Computed values

When orthorhombic Ta<sub>2</sub>O<sub>5</sub> in Cmmm is calculated with HSE06, the calculated E<sub>gap</sub> is 3.55 eV. As measured, Ta2O5 (Amm2) has a band gap of 4.0 eV (powder, diffuse reflectance).

When a 2D sheet of HgGeCl<sub>6</sub> is calculated with LDA, the calculated E<sub>gap</sub> is 2.33 eV.

We ran PBE on the (110) surface of zinc-blende CdTe in F-43m (13.6 Å film) and found that its calculated E<sub>gap</sub> is 1.16 eV. Experimentally, bulk CdTe (F-43m) has a band gap of 1.45 eV (bulk).

We ran PBE on orthorhombic HfZrTi<sub>2</sub>O<sub>8</sub> in C222 and found that its calculated E<sub>gap</sub> is 2.30 eV.

We ran PBE on the (11-20) surface of Ga2AlPAs2 in P3m1 (4.0 Å film) and found that its calculated E<sub>gap</sub> is 1.83 eV.

We ran vdW-DF-cx on TiF4 in I4/mmm and found that its calculated E<sub>gap</sub> is 2.97 eV.

When the (10-10) surface plane of wurtzite InN in P6<sub>3</sub>mc (t<sub>film</sub> = 6.2 Å) is calculated with PBE, the calculated E<sub>gap</sub> is 0.63 eV. In experiments on bulk InN (P63mc), the band gap is 0.7 eV (300 K, direct).

We ran HSE06@PBE on cubic CsPbCl3 in Pm-3m and found that its calculated E<sub>gap</sub> is 2.50 eV.

We ran PBE on monoclinic SbAs<sub>2</sub>P in Pm and found that its calculated E<sub>gap</sub> is 0.00 eV.

When a (001) film of NiFe (about 9 Å thick ({110} on the underlying cubic axes), with Ru for the outermost Fe) is calculated with LDA, the calculated E<sub>gap</sub> is 0.00 eV.

When the (10-10) surface plane of hexagonal BaTaS<sub>3</sub> in P6<sub>3</sub>/mmc (t<sub>film</sub> = 11.7 Å) is calculated with PBE, the calculated E<sub>gap</sub> is 0.00 eV.

We ran PBE on a (100) film of GaAl3 (about 13 Å thick ({211} on the underlying cubic axes)) and found that its calculated E<sub>gap</sub> is 0.00 eV.

When the (100) surface plane of orthorhombic CsCNS in Pnma (t<sub>film</sub> = 11.9 Å) is calculated with HSE06@PBE, the calculated E<sub>gap</sub> is 5.14 eV.

When a 2D sheet of monoclinic Bi<sub>2</sub>InSbTe<sub>6</sub> in Pm (2-layer stack) is calculated with HSE06, the calculated E<sub>gap</sub> is 0.52 eV.

We ran HSE06@PBE on a 2D sheet of monoclinic HfZrS<sub>2</sub>Se<sub>2</sub> in Cm (2-layer stack) and found that its calculated E<sub>gap</sub> is 1.54 eV.

We ran PBE on monoclinic Li<sub>3</sub>PSeS<sub>3</sub> in Cm and found that its calculated E<sub>gap</sub> is 2.43 eV.

We ran HSE06 on the (001) surface plane of tetragonal TeO<sub>2</sub> in P4<sub>3</sub>2<sub>1</sub>2 (t<sub>film</sub> = 9.3 Å) and found that its calculated E<sub>gap</sub> is 3.70 eV. In the lab, bulk TeO2 (α, P41212) shows an optical gap of 3.75 eV.

When a 2D sheet of monoclinic In<sub>2</sub>GaSe<sub>2</sub>S in Cm (1 ML) is calculated with PBE+D3(BJ), the calculated E<sub>gap</sub> is 1.66 eV.

When the (11-20) surface plane of rhombohedral CaCN<sub>2</sub> in R-3m (t<sub>film</sub> = 9.3 Å) is calculated with GLLB-SC, the calculated E<sub>gap</sub> is 6.68 eV.

We ran r2SCAN on the (001) surface plane of eta-AuSn<sub>4</sub> in Ccce (t<sub>film</sub> = 9.7 Å) and found that its calculated E<sub>gap</sub> is 0.00 eV.

We ran HSE06@PBE on a 2D sheet of monoclinic AsPS<sub>3</sub> in P2<sub>1</sub>/c (4-layer stack) and found that its calculated E<sub>gap</sub> is 2.57 eV.

When orthorhombic ZnCdTe<sub>2</sub> in Fdd2 is calculated with HSE06@PBE, the calculated E<sub>gap</sub> is 1.77 eV.

We ran PBEsol on the (110) surface plane of cubic Mg<sub>2</sub>Si (t<sub>film</sub> = 8.9 Å) and found that its calculated E<sub>gap</sub> is 0.52 eV. In experiments on bulk Mg2Si (Fm-3m), the band gap is 0.79 eV.

When rhombohedral AlGaF<sub>6</sub> in R-3 is calculated with GW (G0W0@PBE), the calculated E<sub>gap</sub> is 10.17 eV.

We ran rSCAN on the (010) surface plane of monoclinic HfO<sub>2</sub> in P2<sub>1</sub>/c (t<sub>film</sub> = 10.3 Å) and found that its calculated E<sub>gap</sub> is 2.19 eV. In experiments on bulk HfO2 (monoclinic, P21/c), the band gap is 5.7 eV.

We ran HSEsol on ScHO2 in Cmc21 and found that its calculated E<sub>gap</sub> is 6.22 eV.

We ran PBE on the (110) surface of beta-SrSi2 in I41/amd (7.9 Å film) and found that its calculated E<sub>gap</sub> is 0.00 eV. When bulk SrSi2 (SrSi2 type, P4332) is measured, the band gap is 0.04 eV (thermal gap from carrier density at 180-300 K, Hall carrier density).

We ran HSEsol on cubic SrTiO<sub>3</sub> and found that its calculated E<sub>gap</sub> is 3.34 eV. In the lab, it shows a band gap of 3.3 eV (perovskite).

We ran AM05 on quaternary Heusler VFeCoAl in F-43m and found that its calculated E<sub>gap</sub> is 0.00 eV.

When the (11-20) surface plane of CuPt-ordered Ga<sub>2</sub>PAs (t<sub>film</sub> = 7.8 Å) is calculated with HSE06@PBE, the calculated E<sub>gap</sub> is 1.71 eV. In experiments on bulk Ga2PAs (alloy, F-43m), the band gap is 2.0 eV (300 K).

We ran WC on rhombohedral Bi<sub>2</sub>Te<sub>2</sub>Se in R-3m and found that its calculated E<sub>gap</sub> is 0.00 eV. As measured, it has a band gap of 0.29 eV (maximum of Bi2Te3-Bi2Se3 alloy series, near this composition).

When a sheet of ZnCl2 in R-3m (4 layers) is calculated with HSE06@PBE, the calculated E<sub>gap</sub> is 5.71 eV.